NiSc2O5 [C2/c, no. 15] by r²SCAN+U -> atomic volume 10 Å³ per atom
CuNiO2 [C2/m, no. 12] by HSE -> atomic volume 10 Å³ per atom
bcc Fe [Im-3m] by r²SCAN -> atomic volume 12 Å³ per atom; vs observed: volume = 11.70 Å³/atom (8 K, diffraction)
NiSi3 [Cmcm, no. 63], spin-unpolarized by r²SCAN -> atomic volume 16 Å³ per atom